Computed values

MgAg2SiTe4 in No. 121 ((100) in-plane biaxial strain of -3%, no out-of-plane cell relaxation) was studied in hybrid DFT (HSE06), where its calculated E_g^dir equals 1.520 eV, its strain energy equals 16.98 meV/atom and its mean in-plane normal stress in the tension-positive convention equals -3.087 GPa.

ScInN2 in No. 115 ([001] axis strained uniaxially by -1.5%) was studied in DFT (r2SCAN), where its calculated E_g^dir equals 2.310 eV.

Within GLLB-SC, lithium niobite (LiNbO2) is found to have a calculated E_g^dir of 2.380 eV.

Ga4P3Bi in No. 215 was studied in SOGGA11-X, where its calculated E_g^dir equals 2.234 eV.

Rb2ClBr in No. 123 (in the unit cell of Cs2ClBr) was studied in SCAN+rVV10, where its calculated E_g^dir equals 4.679 eV.

Within MN15, MgZn3O4 in No. 215 is found to have a calculated E_g^dir of 4.779 eV. In the lab, Mg0.25Zn0.75O (alloy, wurtzite, P63mc) shows a band gap of 3.8 eV (film, 300 K, optical absorption).

SrMgZn2F8 in No. 65 was studied in B1WC, where its calculated E_g^dir equals 6.830 eV.

Within hybrid DFT (HSE06), MgCdO2 in No. 160 ((0001) in-plane biaxial strain of +3.6%, no out-of-plane cell relaxation) is found to have a calculated E_g^dir of 2.120 eV.

GaAlB2N4 in Amm2 (+0.8% biaxial strain in the (001) plane) was studied in DD-PBE0, where its calculated E_g^dir equals 4.698 eV.

chalcopyrite magnesium silicon nitride was studied in hybrid DFT (HSE06), where its calculated E_g^dir equals 4.975 eV. In experiments on MgSiN2 (Pna21), the smallest direct gap is 6.35 eV (film, optical transmittance).

Within MS0, Al3BP4 in No. 115 is found to have a calculated E_g^dir of 1.643 eV.

Ca4PSbBr2 in P2/m was studied in DFT-PBEsol, where its calculated E_g^dir equals 0.823 eV.